Ti4InAlC2 (P-6m2) by PBE+rVV10L -> density of states N(E) averaged over approximately EF ± 0.4 eV 0.364 states/eV per atom
Ag₂Al₅Cu₂Ni (Cm, No. 8) by DFT (PBEsol) -> E_f -0.23 eV per atom
LaPd2As2 (I4/mmm), (100) surface, 8.7 Å film by DFT (PBE) -> workfunction 3.92 eV
WPtPd (Imm2), (100) surface, 6.9 Å film by DFT (PBE) (remark: doubtful: it includes the strain energy of another functional's geometry) -> surface energy 2.44 J/m2
HfZr3Ti2N6 (Amm2), O substituting for N (site 5 of 6), 16.7% O by r2SCAN meta-GGA -> density of states N(E) averaged over approximately EF ± 0.4 eV 0.366 states/eV per atom
Zr2N (P42/mnm), neutral Zr vacancy, 24-atom cell, Zr-rich by SevenNet-0 (machine-learned potential) -> formation enthalpy 2.86 eV
AlIn₅Sb₆ (P1, No. 1), cadmium-for-indium substitution (site 1 of 5), 1 of 10 replaced by DFT (PBE) -> ΔE_sub 0.44 eV
LiAlS₂ (lithium aluminum disulfide) (R3m, No. 160), tin-for-aluminum substitution, 1 of 7 replaced by PET-OMat-S (machine-learned potential) -> ΔE_sub 2.10 eV
HfTiO4 (P-421m), (100) surface, 4.8 Å film by DFT (PBEsol) -> ionization energy 7.82 eV
(110) CoFe₂Pt surface (Pmmm, No. 47), film thickness 8.5 Å by DFT (PBE) -> workfunction 4.70 eV
Hf₃N₄Nb (C2/m, No. 12) by DFT (PBE) (remark: doubtful: it includes the strain energy of another functional's geometry) -> E_f -1.73 eV per atom
(0001) trigonal tellurium surface (P3₁21, No. 152), film thickness 14.0 Å by HSE06 hybrid DFT -> computed VBM–CBM gap 0.00 eV [measured: bulk Te (P3121): band gap = 0.33 eV (298 K)]
(101̄0) AgLi₆Zn surface (R3̄m, No. 166), film thickness 5.2 Å by DFT (PBE) (remark: doubtful) -> density of states N(E) averaged over approximately EF ± 0.2 eV 0.438 states/eV per atom
(110) c-boron nitride surface, film thickness 5.1 Å by DFT-LDA -> conduction band minimum below the vacuum level 4.38 eV [measured: BN (cubic, F-43m): electron affinity = -0.3 eV]
delta-titanium(II) hydride (Fm3̄m, No. 225), neutral hydrogen-site vacancy, 48-atom simulation cell by DFT (PBEsol) -> density of states N(E) averaged over approximately EF ± 0.4 eV 0.467 states/eV per atom
NaLi2AgCl4 (R3m) by DFT (PBE) (remark: doubtful: it includes the strain energy of another functional's geometry) -> E_f -1.46 eV per atom
As2O3 (Fdd2), sheet, 1 layer by MACE-MPA-0 (machine-learned potential) (remark: doubtful: it includes the strain energy of another functional's geometry) -> E_f -1.31 eV per atom
MgZnSe2 (R3m), (11-20) surface, 4.1 Å film by HSE06@PBE -> conduction band minimum below the vacuum level 3.09 eV
GaInSSe, zinc-for-gallium substitution in a sheet, 1 of 9 replaced by PBEsol+D3 (remark: doubtful: a missing or small moment may come from starting with too little spin, or none) -> total spin moment ms of the cell 0.000 μ_B, maximum local spin moment 0.000 μ_B
AlInNb₆ (Pm3̄, No. 200), neutral niobium on the indium site, 32-atom simulation cell by DFT (PBEsol) -> density of states N(E) averaged over approximately EF ± 0.4 eV 1.176 states/eV per atom
Ge2CO2 (I-4m2), sheet, 3 layers by PBE+D3(BJ) -> conduction band minimum below the vacuum level 6.00 eV
wurtzite indium monoantimonide by DFT-LDA -> average volume per atom 33.7 Å^3/atom [measured: InSb (F-43m): volume = 33.98 Å³/atom (diffraction)]
LaNi4Pt (Cmmm) by DFT (PBE) -> total magnetic moment per atom 0.22 μB per atom
GaN (gallium mononitride), tungsten-for-gallium substitution, +0.75% biaxial strain in the (0001) plane, 1/18 doping by PET-OMat-S (machine-learned potential) -> ΔE_sub 3.72 eV
Pt₂Si (diplatinum silicide) (P6̄2m, No. 189) by AM05 -> density of states N(E) averaged over approximately EF ± 0.4 eV 0.216 states/eV per atom
As₂OSr₄ (I4/mmm, No. 139) by DFT (PBE) -> average volume per atom 27.9 Å^3/atom
Pt₄SSe₄Te₃ (Pm, No. 6) by DFT-LDA (remark: doubtful: it includes the strain energy of another functional's geometry) -> E_f -0.10 eV per atom
δ-Al3Ni2 (P-3m1), (0001) surface, 4.9 Å film by r2SCAN meta-GGA (remark: doubtful: it includes the strain energy of another functional's geometry) -> surface energy 1.82 J/m2
AlN (aluminium nitride), (112̄0) thin film, approximately 11 Å thick, with In on the outermost Al sites by rSCAN -> ionization energy 5.28 eV
(110) zinc blende GeSi surface (F4̄3m, No. 216), d_slab = 6.0 Å, hydrogen termination by HSEsol -> conduction band minimum below the vacuum level 3.03 eV
NiAl3 (R-3m), (11-20) surface, 5.7 Å film by r2SCAN+rVV10 -> density of states N(E) averaged over approximately EF ± 0.2 eV 0.520 states/eV per atom
HfZrO4 (Pban) by DFT (PBE) (remark: doubtful) -> orientationally averaged effective hole mass (harmonic average) 1.355 mₑ